{"compound": "YZrSb2", "space_group": "C2/m", "method": "DFT-r2SCAN", "volume [Å³ per atom]": 27.1}
{"compound": "ordered Mg0.5Zn0.5PbAs2", "space_group": "I-4", "method": "DFT-r2SCAN", "volume [Å³ per atom]": 27.9}
{"compound": "CsLaHgBr6", "space_group": "P312", "system": "at 1 GPa", "method": "rMS-RPBEl", "volume [Å³ per atom]": 43.1}
{"compound": "WRu2Zn", "space_group": "P4/mmm", "method": "r²SCAN+D3(BJ)-ATM+SOC", "volume [Å³ per atom]": 14.0}
{"compound": "Ta2Mo3Ni", "space_group": "R-3m", "method": "DFT-PBEsol", "volume [Å³ per atom]": 15.5}
{"compound": "BaSr2NiO4", "space_group": "C2/c", "method": "MACE-MPA-0+D3(BJ) (machine-learned potential)", "volume [Å³ per atom]": 16.6}
{"compound": "AgBiSF2", "space_group": "Cmcm", "method": "DFT-HSE06", "volume [Å³ per atom]": 20.3}
{"compound": "epsilon-FeSi-type nickel monosilicide", "system": "-2.4% uniaxial strain along [111]", "method": "AM05", "volume [Å³ per atom]": 11.0, "experimental value": "unstrained NiSi (Pnma): volume = 12.10 Å³/atom (diffraction)"}
{"compound": "TaW2MoAs4", "space_group": "Amm2", "method": "DFT-PBEsol", "volume [Å³ per atom]": 16.1}
{"compound": "CrMo3Ru2", "space_group": "R-3m", "method": "MACE-MPA-0 (machine-learned potential)", "volume [Å³ per atom]": 14.5}
{"compound": "Ba4SrAu2S7O", "space_group": "Cm", "system": "-1.5% biaxial strain in the (100) plane", "method": "DFT-r2SCAN", "volume [Å³ per atom]": 26.1}
{"compound": "GaAl2N3", "space_group": "P63mc", "system": "at 16 GPa", "method": "DFT-PBEsol", "volume [Å³ per atom]": 10.0}